Computed values

Task: estimate the optB88-vdW result for Ni$_2$PdS$_4$ in Cmmm, #65 (at p = 12 GPa).
Answer: volume 14.3 Å³/atom

Q: What does MACE-MPA-0 (machine-learned potential) give for Rb$_2$MgCl$_2$Br$_2$ in I4/mmm, #139?
A: The volume is 32.2 Å³/atom.

Q: What does vdW-DF-C09 give for PbZrO3 in R3c?
A: The volume is 14.2 Å³/atom.
Experiment gives PbZrO3 (Pbam) a volume of 14.25 Å³/atom (300 K, diffraction).

Q: What does DFT (PBEsol) give for Mg$_2$BeHg$_3$Te$_6$ in P3m1, #156?
A: The volume is 32.1 Å³/atom.

Q: What does r2SCAN meta-GGA give for Pt$_2$AuIn in P4/mmm, #123?
A: The volume is 16.8 Å³/atom.

Q: What does r2SCAN+D3(BJ) give for CdI2-type silicon(IV) sulfide in P$\bar{3}$m1, #164 (-0.5% uniaxial strain parallel to [11$\bar{2}$0])?
A: The volume is 18.1 Å³/atom.
When unstrained SiS2 (I-42d) is measured, the volume is 21.34 Å³/atom (diffraction).

Q: What does PET-OMAD-S (machine-learned potential) give for ZrV$_2$CuN in P4/mmm, #123?
A: The volume is 13.1 Å³/atom.

Q: What does DFT-LDA give for Ba$_2$P in I4/mmm, #139?
A: The volume is 32.3 Å³/atom.

Q: What does DFT-LDA give for GeSi5C2 in Amm2 (at 3 GPa)?
A: The volume is 14.5 Å³/atom.

Q: What does r2SCAN meta-GGA give for Si$_2$CGe in P$\bar{4}$m2, #115 (-0.5% uniaxial strain parallel to [100])?
A: The volume is 15.0 Å³/atom.

Task: estimate the DFT (PBEsol) result for WCu$_2$Ni in I4/mmm, #139.
Answer: volume 12.1 Å³/atom

Q: What does PET-OMAD-S (machine-learned potential) give for MoN in P63/mmc (+1.2% biaxial strain in the (10-10) plane)?
A: The volume is 10.0 Å³/atom.
As measured, unstrained MoN (P63mc) has a volume of 10.01 Å³/atom (diffraction).